Calculated properties

Crystal, Symmetry, System, lab value, Functional, Remark, Result
K3Cl2Br(001), Immm, 6.9 Å slab, -, PBE+D3, -, IP 5.43 eV
Zn3SeTe2(100), Imm2, 8.4 Å slab, -, HSE06@PBE, -, E_vac − E_CBM 3.12 eV
Ag2CuAl, P3m1, -, -, EAM (force field), -, wavenumber of the lowest-lying optical phonon at the Brillouin zone centre (negative if imaginary) 54.38 cm⁻¹
BiSbSeTe2(010), Cm, 4.2 Å slab, -, PBE+D3, -, IP 4.50 eV
HfZrN2, P-6m2, "neutral N interstitial (N_{i}), 36 atoms/cell", -, PBEsol, -, largest displacement of a host atom 0.656 Å
Ta2O2F3, C2/c, "neutral Ta vacancy (V_{Ta}), 28-atom cell, μ_i = μ_i(pure element)", -, SevenNet-l3i5 (machine-learned potential), -, formation energy -0.05 eV
HfZrSe2Te2, P-3m1, "In dopant on a Hf site (In_{Hf}), 1 out of 4", -, r2SCAN+D3(BJ), -, ΔE_sub 2.77 eV
Ta2Nb2CuAgAl10, I4/mmm, "neutral Nb vacancy, 32-atom cell, from the pure elements", -, PET-MAD-S 1.6 (machine-learned potential), -, formation energy 2.39 eV
MgAl3B8, P6/mmm, "Pb dopant on a Mg site (Pb_{Mg}), 1 out of 4", -, PBE, -, lattice parameter along the a axis 3.030 Å; unit cell dimension c 13.76 Å; mean distance between the dopant and its 12 nearest neighbours 2.696 Å; ΔV_atom/V_atom 3.823 %
SnSi3, R3m, "(11-20) surface, 8.1 Å film, hydrogen-capped", -, LDA, -, IP 4.81 eV
Al2TeSe, R3m, -, -, PBE+D3(BJ), -, heat of formation -0.44 eV per atom
Na4IrO4, I4/m, -, "a = 7.184, c = 4.725 Å (tetragonal, 300 K, powder XRD)", PBEsol, -, lattice parameter along the a axis 7.095 Å; unit cell dimension c 4.705 Å; crystallographic density D_x 4.882 g/cm^3; mean nearest-neighbour (NN) spacing 2.083 Å; shortest interatomic contact 1.910 Å
Y2Fe3CoB4, C222, -, -, MACE-MPA-0 (machine-learned potential), -, Hill-averaged shear modulus G_H 89.52 GPa; VRH-averaged elastic modulus E 222.3 GPa; maximum phonon frequency at Γ (simulation cell) 532.7 cm⁻¹; enthalpy of mixing ΔH_mix from the I4/mmm end members YCo2B2 and YFe2B2 -5.793 meV per atom; Poisson's ratio ν_H in the Hill approximation 0.242; aggregate compressional wave velocity V_P 6.588 km s⁻¹
BaCP2, R-3m, "(10-10) surface, 7.5 Å film", -, HSE06@PBE, -, calculated E_g^dir 1.589 eV
CsMn2P2, I4/mmm, -, "ordered moment = 2.94 μB (for Mn, at 3.5 K, by neutron diffraction, on a powder)", LDA, -, density of states within about 0.2 eV of the Fermi energy 0.653 states/eV per atom; degree of spin polarisation around E_F -66.29 %; maximum site-projected spin moment 2.040 Bohr magnetons
body-centered cubic Li(110), -, 14.6 Å slab, -, PBE+D3(BJ), -, surface energy 0.69 J/m2
FeNiB2(010), Pmc21, 3.9 Å slab, -, PBE, doubtful, density of states within about 0.2 eV of the Fermi energy 1.190 states/eV per atom
IrCoGe2, P21, "(001) surface, 14.4 Å film", -, PBE, doubtful: it includes the strain energy of another functional's geometry, surface energy 1.05 J/m2
GeSiAs2O, Cc, -, -, PBEsol, -, effective mass of electrons 0.34 m_0
Hf3ZnN, Cmcm, "neutral Hf vacancy (V_{Hf}) (14-fold site), 30 atoms/cell", -, LDA, -, density of states within about 0.4 eV of the Fermi energy 0.643 states/eV per atom
NbMoSSe3, P3m1, "Br dopant on a Se site (Br_{Se}) (site 1 of 3), 1 out of 12", -, optB88-vdW, -, density of states within about 0.4 eV of the Fermi energy 0.503 states/eV per atom
Si2SnGe, P-4m2, -, -, GFN1-xTB (tight binding), -, θ_D^el 305.0 K
SiCO4, C2221, "Al dopant on a C site (Al_{C}), 1 out of 4", -, PET-OMat-S (machine-learned potential), -, ΔE_sub -3.81 eV
full-Heusler TiRu2Al(110), -, 8.5 Å slab, -, r2SCAN+SOC, doubtful: it includes the strain energy of another functional's geometry, surface energy 2.50 J/m2